Calculated properties

Rh3Cu6InSn2 (C2/m) by DFT-r2SCAN -> mean interatomic distance between indium and its 12 nearest neighbouring atoms 2.722 Å, mean interatomic distance between tin and its 12 nearest neighbouring atoms 2.718 Å
Au₅Rh₃Ta₄ (#8) by PET-OMat-S (machine-learned potential) -> average volume per atom 16.7 Å^3/atom
La₃MgY₂ (#123) by DFT-PBEsol -> electronic density of states near the Fermi level (within about 0.2 eV) 1.424 states/eV per atom, G_VRH 15.88 GPa, isotropic Young's modulus in the Voigt–Reuss–Hill (VRH) scheme 41.22 GPa, elastic stiffness coefficient c11 57.74 GPa, elastic stiffness coefficient c12 10.06 GPa, elastic stiffness coefficient c13 32.63 GPa
Mg₃SeSnTe₃ (#25) by optB88-vdW -> electron effective mass m* 0.53 mₑ
BaHgP₂Sr (#36) by PET-OMat-S (machine-learned potential) -> average volume per atom 29.1 Å^3/atom
O₇Si₂Y₂ (#227) by DFT-r2SCAN -> electron effective mass m* 1.32 mₑ
Rb₆SSeTe₂ (#143) by DFT-HSE06 -> calculated energy gap 2.52 eV
Te3SeO8 (Ama2) by rVV10 -> harmonic average of the effective mass of holes over crystal directions 1.535 mₑ, highest Γ-point phonon frequency of the simulation cell 783.4 cm-1
2H-CuAlO2 (P63/mmc), +1.6% biaxial strain in the (10-10) plane, other dimensions held by DFT-HSE06 (remark: without LO-TO splitting) -> top zone-centre optical mode 842 cm-1; vs experiment: unstrained CuAlO2 (rhombohedral delafossite, R-3m): highest zone-centre phonon = 767.2 cm⁻¹ (Raman spectroscopy)
B₄NP₃ (#44), (010) in-plane biaxial strain of +1% by DFT (LDA) -> average volume per atom 14.3 Å^3/atom
AlCu₂GaS₂Se₂ (#1) by DFT-HSE06 -> heat of formation -0.79 eV atom⁻¹
Cd₃Mg₃S₂Se₄ (#164) by DFT-HSE06 -> electron effective mass m* 0.28 mₑ
NbNi₅ (#216), pressurized to 4 GPa by OFR2 -> electronic density of states near the Fermi level (within about 0.2 eV) 0.731 states/eV per atom
LaPtSi (#109), (001) in-plane biaxial strain of -0.5% by vdW-DF-cx -> average volume per atom 21.8 Å^3/atom
CuPSr (#187) by DFT-r2SCAN -> heat of formation -0.94 eV atom⁻¹
orthorhombic NiGe (Pnma), -2% uniaxial strain along [001] by DFT-HSE06 -> average volume per atom 13.1 Å^3/atom; vs experiment: unstrained NiGe (Pnma): volume = 13.40 Å³/atom (diffraction)
NiPdSn (#129) by r²SCAN+rVV10 -> average volume per atom 15.7 Å^3/atom
Ti3In (I4/mmm) by r²SCAN+rVV10 (remark: doubtful: it includes the strain energy of another functional's geometry) -> energy difference ΔE with respect to the Pm-3m phase -16.85 meV per atom
Mg₃O₄Zn (#215), pressurized to 8 GPa by DFT-PBEsol -> minimum optical phonon frequency ω_min at the Γ point (imaginary modes negative) 172.5 cm-1, mean phonon thermal conductivity κph at a temperature of 300 K 38.60 W/mK, average κL at 300 K (isotopically pure) 41.77 W/mK
BaPPd (#187) by DFT-PBEsol -> ⟨ρλ⟩ (orientational average) 17.07 10⁻¹⁶ Ω m², ab-plane ρ × λ 11.93 10⁻¹⁶ Ω m², ρλ along the c-axis 121.9 10⁻¹⁶ Ω m², Hill-averaged Poisson ratio 0.322, longitudinal sound speed in the polycrystalline material 4.269 km/s, transverse elastic wave velocity in the polycrystal 2.186 km/s
Al₃AsNP (#44), uniaxially strained by +1% along [010], zero transverse strain by LAK -> energy difference ΔE with respect to the unstrained lattice 1.029 meV per atom, applied uniaxial stress (σ > 0 for tension) 1.994 GPa
Ba₃O₄S₅Sc₂Zr (#1) by DFT-r2SCAN -> average volume per atom 20.7 Å^3/atom
Nb₂WZn (#123) by DFT-HSE06 (remark: without LO-TO splitting) -> top zone-centre optical mode 233 cm-1
AgO₄VZn (#82) by SevenNet-0 (machine-learned potential) -> G_VRH 12.92 GPa, isotropic Young's modulus in the Voigt–Reuss–Hill (VRH) scheme 35.95 GPa, elastic stiffness coefficient c11 72.20 GPa, elastic stiffness coefficient c12 43.76 GPa, elastic stiffness coefficient c13 49.95 GPa, elastic stiffness coefficient c33 62.99 GPa
B1 AlN, (001) in-plane biaxial strain of -2.4% by r²SCAN+D3(BJ)-ATM -> energy difference ΔE with respect to the unstrained lattice 17.00 meV per atom, average of the two in-plane principal stresses (tension taken as positive) -14.65 GPa
MgPb2ZnTe4 (R3m) by DFT-r2SCAN -> heat of formation -0.52 eV atom⁻¹
SrBi2ZrO6 (R3) by TM -> average volume per atom 15.6 Å^3/atom
AlB4N3P2 (R3m), -3% biaxial strain in the (0001) plane, other dimensions held by DFT-HSE06 -> calculated smallest direct gap 2.137 eV
B4 OZn by DFT-r2SCAN -> minimum optical phonon frequency ω_min at the Γ point (imaginary modes negative) 92.09 cm-1, mean phonon thermal conductivity κph at a temperature of 300 K 48.44 W/mK, κph(300 K) perpendicular to the c axis 45.92 W/mK, lattice thermal conductivity κL along c at 300 K 53.46 W/mK, average κL at 300 K (isotopically pure) 53.71 W/mK; vs experiment: thermal conductivity = 60 W/(m K) (300 K), thermal conductivity = 60 W/(m K) (wurtzite, in the basal plane), thermal conductivity = 54 W/(m K) (single crystal, along c, 300 K)
O₂Si (#33) by DFT-PBEsol -> heat of formation -2.89 eV atom⁻¹; vs experiment: O2Si (α-quartz, P3121): formation enthalpy = -911 kJ/mol (298 K)
AgCo₇ (#225) by EAM (force field) -> minimum optical phonon frequency ω_min at the Γ point (imaginary modes negative) 95.60 cm-1
Ta2Ru2CN3 (Pmm2) by vdW-DF-cx -> electronic density of states near the Fermi level (within about 0.2 eV) 0.500 states/eV per atom